Computed values

Crystal, Space group, experiment, Theory, Bulk modulus [GPa]
NaCu2PSeS3, Cm, -, PET-OMAD-S (machine-learned potential), 58
TaNi2Si2, I4/mmm, -, GGA-PBEsol, 218
RbNaTa2O6, Fm-3m, -, GGA-PBEsol, 204
Eu2Mg2SiGe, Pmc21, -, GGA-PBEsol, 52
BaPbTe2, R-3m, -, GGA-PBEsol, 38
YTi2Al9, P-3m1, -, GGA-PBEsol, 100
RbSbO2, C2/c, -, GGA-PBEsol, 26
Lu2PdAg, P4/mmm, -, HSE03, 83
NaAlSnO4, I-4, -, GGA-PBEsol, 44
Cu2CdTiS4, I-42m, -, GGA-PBEsol, 83
K2PtF4, P4/mmm, -, GGA-PBEsol, 23
CaMgGe, P63/mmc, -, r²SCAN, 44
ZrPtZn, P-62m, -, GGA-PBEsol, 164
L12 TiNi3, Pm-3m, -, LDA, 236
SrRhF6, R-3, -, GGA-PBEsol, 4
Nb2PtPd, I4/mmm, -, GGA-PBEsol, 235
NbIrPb, F-43m, -, PBE0+SOC, 183
Sr2ZnO2Br2, C2/m, -, MACE-MPA-0 (machine-learned potential), 42
magnesium metagermanate, C2/m, "MgGeO3 (ilmenite, R-3): bulk modulus 195 GPa", rigid-ion Morse (force field), 124
MgSc3Ir2, P4/mmm, -, PET-MAD-S 1.6 (machine-learned potential), 73
CdGa2PbAs4, I-42m, -, LDA, 63
hafnium silicate, I41/amd, -, GGA-PBEsol, 235
ScRuNiIn, F-43m, -, BLYP, 121
Nb5W3, R32, -, MACE-MPA-0 (machine-learned potential), 204
NaRhS2, P-3m1, -, GGA-PBEsol, 74
Ca2LaTaO6, R-3, -, MACE-MPA-0 (machine-learned potential), 124
CuInSnTe4, I-4, -, LDA, 32
CdTiBr6, R-3, -, HSE, 21
CaPt3B2, P6/mmm, -, SevenNet-l3i5 (machine-learned potential), 176
AlGa3O4F4, P-6m2, -, vdW-DF2, 141
Na2GeTeO6, R-3, -, GGA-PBEsol, 153
ZnAt2, P-3m1, -, PET-MAD-S 1.6+D3(BJ) (machine-learned potential), 24